Calculated properties

SrO2 (space group Cmcm), -1% uniaxial strain along [100]
functional: r2SCAN meta-GGA
remark: without LO-TO splitting
highest zone-center phonon: 887 cm⁻¹
experiment: unstrained SrO2 (I4/mmm): highest zone-centre phonon = 865 cm⁻¹ (powder, Raman)

orthorhombic LaGaO3 (space group Pnma)
functional: PET-MAD-S 1.6 (machine-learned potential)
remark: without LO-TO splitting
highest zone-center phonon: 694 cm⁻¹